## GeBiSbSe4, Mg_Sb in a sheet, 1 out of 4
PBE results
remark: doubtful
electron work function: 5.41 eV

## AlCu (10-10) (space group R-3m), 5.6 Å thick film
PBE results
electron work function: 4.37 eV

## β-MoTe2, free-standing 2D crystal, number of layers: 3
PBE+D3(BJ) results
electron work function: 4.43 eV
measured: MoTe2 (1T' (monoclinic), P21/m): work function 4.5 eV (film, UPS)

## FeSe (space group P4/nmm), sheet, 4 layers
LDA results
remark: doubtful
electron work function: 4.59 eV
measured: FeSe (P4/nmm): work function 5.05 eV (on the (001) face, by laser photoemission, on a cleaved crystal)

## Mn2Fe3 (001) (space group Fmmm), 9.9 Å thick film
RPBE results
electron work function: 4.47 eV

## AuCdSn2, (10-10) thin film, about 12 Å thick, orientation given in the ordered crystal's axes, with silicon in place of the outermost tin
PW91 results
electron work function: 4.45 eV

## HfTiAg (100) (space group I4mm), 7.7 Å thick film
PBEsol results
electron work function: 3.59 eV

## VSe2, free-standing 2D crystal
WC results
electron work function: 5.08 eV

## CuGa2SiN4 (11-20) (space group P-6m2), 6.4 Å thick film
PBEsol results
electron work function: 5.34 eV

## tetragonal MoO2 (100), 7.0 Å thick film
LDA results
remark: doubtful
electron work function: 4.84 eV
measured: MoO2 (P21/c): work function 5.9 eV (photoemission spectroscopy)

## ZrVSe2Te2 (space group Pm), free-standing 2D crystal, layer number N = 1
PBE+D3(BJ) results
remark: doubtful
electron work function: 4.82 eV

## LaRh2As2 (100) (space group P4/nmm), 6.5 Å thick film
WC results
electron work function: 3.83 eV

## NiAs-type NiBi (10-10) (space group P63/mmc), 14.2 Å thick film
PBEsol results
electron work function: 4.21 eV

## HfN (11-20) (space group P63/mmc), 9.4 Å thick film
PBEsol results
electron work function: 4.08 eV
measured: HfN (Fm-3m): work function 3.7 eV

## ordered SnSe1.5S0.5, Ga_Sn (next to 6 Se) in a sheet, 1 out of 12
r2SCAN results
electron work function: 6.40 eV

## Cu2TlSe2 (101) (space group I4/mmm), 3.7 Å thick film
r2SCAN results
electron work function: 5.23 eV